1. hcp elemental silver in P6_3/mmc, #194: SCC-DFTB (tight binding) atomic volume 19 Å3/atom [experiment: volume = 17.81 Å³/atom (diffraction)]
2. Zr4Se4Te3S, atomically thin sheet: MACE-MPA-0 (machine-learned potential) (remark: doubtful: the cell and its end members may not have kept one structure) enthalpy of mixing from the two-dimensional end members ZrSeTe and ZrSeS of the same structure type 6.678 meV/atom
3. triclinic yttrium lutetium niobium oxide (YLuNb2O8) in P1, #1: mBJ computed band gap E_g 3.7 eV
4. MnB2 in P6/mmm: revPBE (remark: not the ground state) magnetic moment per atom 0.6 Bohr magnetons per atom [experiment: saturation moment per atom = 0.0833 μB (AlB2 type, bulk magnetic measurements)]
5. trigonal Ga2AlP2As in P3m1, #156, Pb replacing Ga (next to 1 As and 3 P), 1 of 8 replaced: vdW-DF-C09 (remark: doubtful: the moment doesn't fit the electron count, so bands are partly filled on this k-mesh) net spin magnetic moment per cell 0.535 Bohr magnetons, largest local magnetic moment (spin contribution) 0.094 Bohr magnetons
6. hexagonal titanium(II) selenide (TiSe) in P6_3/mmc, #194, (10-10) slab, d_slab = 8.7 Å: DFT (LDA) density of states within about 0.2 eV of the Fermi energy 1.213 states/eV per atom
7. KC in Immm, (100) surface, 9.3 Å film: HSE03 computed direct band gap 3.695 eV
8. monoclinic Ge2Si7C3 in Cm, #8, Bi replacing Ge (4-fold site), 1 of 6 replaced: DFT (LDA) (remark: doubtful: it includes the strain energy of another functional's geometry) energy of substitution 2.0 eV
9. monoclinic Ti-W-Al-Sn compound TiWAlSn3 in Cc, #9: DFT-PBEsol D_calc 8.478 g cm⁻³, average distance from each atom to its closest neighbor 2.753 Å, a-axis lattice constant 9.418 Å, lattice constant b 5.518 Å, lattice constant c 10.29 Å, interaxial angle β in the conventional cell 115.8 deg
10. Al4P2S3, (11-20) film, about 8 Å thick (on the ordered crystal's own axes), with Te for the outermost S: RPBE density of states within about 0.2 eV of the Fermi energy 0.414 states/eV per atom
11. MgSiP2 in Pna21, (010) surface, 4.0 Å film: DFT-PBE electron affinity χ 4.2 eV
12. tetragonal V2CO2 in I-4m2, #119, atomically thin sheet, 3-layer: PBE+D3(BJ) density of states within about 0.2 eV of the Fermi energy 0.767 states/eV per atom, spin polarization around the Fermi energy 47.65 %, largest local magnetic moment (spin contribution) 0.418 Bohr magnetons
13. cubic Ir-Sn compound IrSn2 in Fm-3m, #225, (110) slab, d_slab = 6.7 Å: DFT-PBEsol surface energy γ 1.0 J m-2
14. hexagonal Mn-Sn compound Mn3Sn in P6_3/mmc, #194, (0001) slab, d_slab = 4.2 Å: r2SCAN+rVV10 (remark: doubtful) WF 4.3 eV
15. cubic ordered ZnTe0.75S0.25 in P-43m, #215, neutral S interstitial, simulation box of 32 atoms: HSE06@PBE computed widest band gap in the vicinity of the Fermi level 2.200 eV, computed gap between the highest occupied and lowest unoccupied levels 2.200 eV
16. Ir3Te5Se in Cm: DFT-PBE formation energy from the elements -0.3 eV/atom